Computed values

rev-vdW-DF2 run on MgSn2GeO4 in Cm, monoclinic finished: volume = 15.3 Å³/atom
DFT-PBEsol run on Ti3Al5 in Pmmm, +2% biaxial strain in the (010) plane finished: longest distance from Al to its first shell of neighbours = 2.937 Å, strain normal to the (010) plane = -1.513 %
PET-OMat-S (machine-learned potential) run on YPt2Ga2 in I4/mmm, tetragonal finished: elastic constant C44 = 51.36 GPa, Poisson's ratio (Hill average) = 0.351, longitudinal speed of sound in a polycrystal = 3.870 km/s, transverse speed of sound in a polycrystal = 1.854 km/s, elastic Debye temperature = 235.1 K
DFT-PBE run on lithium tantalate in R-3c, rhombohedral, under 12 GPa finished: hole mass (harmonic mean over directions) = 0.711 m_e
PBE+D3(BJ) run on ScNbS4 in P2/m, monoclinic, (100)-plane biaxial strain: +2.25% finished: density of states within about 0.2 eV of the Fermi level = 0.119 states/eV per atom, energy relative to the unstrained cell = 8.696 meV/atom, mean in-plane stress, positive in tension = 3.227 GPa
MACE-MPA-0 (machine-learned potential) run on Ti3TaCo12 in R-3m, rhombohedral, (0001)-plane biaxial strain: +2.4% finished: energy relative to the unstrained cell = 16.80 meV/atom, mean in-plane stress, positive in tension = 9.058 GPa
GFN1-xTB (tight binding) run on GaAl2As3 in I-4m2 finished: shear modulus (Hill average) = 28.41 GPa, Young's modulus (Hill average) = 74.16 GPa
DFT-PBEsol run on InGaNSb in Pmc2_1, orthorhombic finished: density of states within about 0.2 eV of the Fermi level = 0.127 states/eV per atom
DFT-PBE run on LuAl3O6 in R3, rhombohedral finished: formation energy = -3.03 eV/atom
WC run on rock salt tantalum carbide in Fm-3m, cubic finished: volume = 11.0 Å³/atom [experiment: volume 11.04 Å³/atom (diffraction)]
DFT (r2SCAN) run on hafnium oxide in P3_121, trigonal finished: density = 4.793 g/cm³, mean distance to the nearest neighbour = 1.937 Å, lattice constant a = 6.127 Å, lattice constant c = 6.730 Å, shortest distance from Hf to another atom = 1.937 Å [experiment: HfO2 (tetragonal, P42/nmc): density 10 g/cm³]
MACE-MPA-0 (machine-learned potential) run on Na2ReSe4 in P-62m (remark: doubtful: it relaxed to a cell whose proportions differ from the given one's by over 8%) finished: lowest optical phonon at the zone centre (negative if imaginary) = -49.71 cm⁻¹
DFT (r2SCAN) run on InBAsSb in Pmm2, orthorhombic, under 3 GPa finished: longest distance from In to its first shell of neighbours = 2.866 Å, change in volume = -4.285 %
DFT-PBEsol run on PtPd2NiSi4 in Pm, monoclinic, (001)-plane biaxial strain: +1.5% finished: longest distance from Si to its first shell of neighbours = 2.890 Å, strain normal to the (001) plane = -1.560 %
DFT-PBEsol run on ordered Mg0.4Zn0.6O in R3m, rhombohedral finished: electron effective mass = 0.22 m_e
DFT-PBEsol run on SrZnSn2O6 in R3, rhombohedral finished: elastic constant C33 = 145.1 GPa, elastic constant C44 = 29.08 GPa, Poisson's ratio (Hill average) = 0.338, longitudinal speed of sound in a polycrystal = 5.354 km/s, transverse speed of sound in a polycrystal = 2.647 km/s, elastic Debye temperature = 378.0 K
DFT-PBEsol run on Ge2Si5 in Cm, at 2 GPa finished: volume = 20.4 Å³/atom
PET-OMat-S (machine-learned potential) run on post-perovskite calcium iridate, under 4 GPa finished: volume = 11.4 Å³/atom [experiment: CaIrO3 (Cmcm) at ambient pressure: volume 11.30 Å³/atom (100 K, diffraction)]
PBE0@PBE run on ordered Hf0.75Zr0.25O2 in P-4m2, tetragonal, (001)-plane biaxial strain: -1.2% finished: computed smallest direct gap = 7.194 eV
HSE06+D3(BJ) run on ordered Sn0.75Ge0.25Se2 in P2/m, monoclinic finished: computed band gap = 0.74 eV
DFT-PBE run on copper indium sulfide in R-3m, rhombohedral finished: formation energy = -0.35 eV/atom [experiment: CuInS2 (I-42d): formation enthalpy -222 kJ/mol (give or take 0.034, from 902 to 1,110 K, by Knudsen-cell mass spectrometry)]
DFT (LDA) run on nickel oxide in R-3m, rhombohedral, +2.4% axial strain in the [0001] direction finished: largest spin moment on one atom = 1.161 μB [experiment: unstrained NiO (NaCl type, rhombohedrally distorted, R-3m): ordered moment 1.8 μB (for Ni)]
DFT-PBEsol run on W3Ta4 in R-3m, rhombohedral finished: volume = 17.2 Å³/atom
MACE-MPA-0+D3(BJ) (machine-learned potential) run on GaAl2B2As5 in Imm2, -3% uniaxial strain along [100] finished: energy relative to the unstrained cell = 5.229 meV/atom, uniaxial stress, positive in tension = -2.886 GPa
GFN1-xTB (tight binding) run on platinum disulfide in P-3m1, trigonal, -0.8% axial strain in the [1-100] direction finished: lowest optical phonon at the zone centre (negative if imaginary) = 186.6 cm⁻¹
DFT-PBEsol run on Sn2SbAuSe5 in P3m1, trigonal (remark: doubtful: it includes the strain energy of another functional's geometry) finished: formation energy = -0.21 eV/atom
MACE-MPA-0 (machine-learned potential) run on rock-salt HfN in Fm-3m finished: shear modulus (Hill average) = 128.6 GPa, Young's modulus (Hill average) = 335.1 GPa, elastic constant C11 = 505.8 GPa, elastic constant C12 = 172.3 GPa, elastic constant C44 = 108.0 GPa, Poisson's ratio (Hill average) = 0.303 [experiment: shear modulus 202 GPa (cubic), Young's modulus 530 GPa (fcc), C11 679 GPa (295 K, neutron scattering), C12 119 GPa (295 K, neutron scattering), C44 150 GPa (rock salt), Poisson's ratio 0.25 (cubic)]
DFT-PBEsol run on RuRhCo2 in Cmmm, orthorhombic, (001)-plane biaxial strain: +0.8% finished: density of states within about 0.2 eV of the Fermi level = 1.374 states/eV per atom, mean Fermi velocity = 3.530 10⁵ m/s, spin polarisation near the Fermi level = -0.71 %, largest spin moment on one atom = 0.897 μB, energy relative to the unstrained cell = 2.460 meV/atom, mean in-plane stress, positive in tension = 4.295 GPa
PET-OMat-S (machine-learned potential) run on α-GeTe in R3m, -0.75% biaxial strain in the (0001) plane finished: volume = 28.3 Å³/atom [experiment: unstrained GeTe (Fm-3m): volume 27.27 Å³/atom (diffraction)]
DFT (LDA) run on chalcopyrite cadmium germanium arsenide in I-42d, tetragonal, (001)-plane biaxial strain: +1.5% finished: lowest optical phonon at the zone centre (negative if imaginary) = 45.00 cm⁻¹
GFN1-xTB (tight binding) run on wurtzite silicon carbide, under uniaxial strain of -3% in the [1-100] direction, other dimensions fixed finished: energy relative to the unstrained cell = 13.07 meV/atom, uniaxial stress, positive in tension = -12.56 GPa
HSE06@PBE run on CaMg2Sb2 in P-3m1, trigonal, at the lattice parameters of CaMg2Bi2 finished: computed smallest direct gap = 1.823 eV